Sr₃ZnO (space group #221)
functional: HSE06
average volume per atom: 28.0 Å³ per atom

HfZr₂VN₄ (space group #139)
functional: PBEsol
remark: not the ground state
average volume per atom: 11.1 Å³ per atom

lanthanum orthovanadate (space group #88), at 1.5 GPa
functional: vdW-DF3-opt1
average volume per atom: 13.2 Å³ per atom
measured: LaVO4 (P21/c) at ambient pressure: volume = 13.90 Å³/atom (293 K, diffraction)

CuNiO₂ (space group #12), -1% biaxial strain in the (001) plane
functional: r2SCAN+rVV10
remark: doubtful
average volume per atom: 9.3 Å³ per atom

Cd₃SeS₂ (space group #36)
functional: r2SCAN
average volume per atom: 26.5 Å³ per atom

Cd₄Cu₄As₃P (space group #107)
functional: HSE06
average volume per atom: 17.7 Å³ per atom

MoAsP (space group #12)
functional: PET-OMAD-S (machine-learned potential)
average volume per atom: 15.5 Å³ per atom

Fr₃CsPt₂H₄ (space group #38)
functional: MS2
average volume per atom: 26.4 Å³ per atom

SnAs (space group P63/mmc)
functional: LDA
average volume per atom: 23.2 Å³ per atom

Ge₂Sc (space group #69)
functional: rev-vdW-DF2
average volume per atom: 19.2 Å³ per atom

InAl₃AsSb₃ (space group #8), at 1 GPa
functional: r2SCAN
average volume per atom: 28.5 Å³ per atom

211 MAX phase vanadium aluminium carbide
functional: r2SCAN
average volume per atom: 11.8 Å³ per atom

VAu (space group #129)
functional: BEEF-vdW
remark: doubtful
average volume per atom: 16.1 Å³ per atom

Hg2Zn3Se4Te (space group R3m), at 2 GPa
functional: Stillinger-Weber (force field)
average volume per atom: 25.2 Å³ per atom

HgSn₃Te₃Se (space group #38)
functional: HSE06
average volume per atom: 31.6 Å³ per atom

HfTaB₂ (space group #38)
functional: PET-OMAD-S (machine-learned potential)
average volume per atom: 11.8 Å³ per atom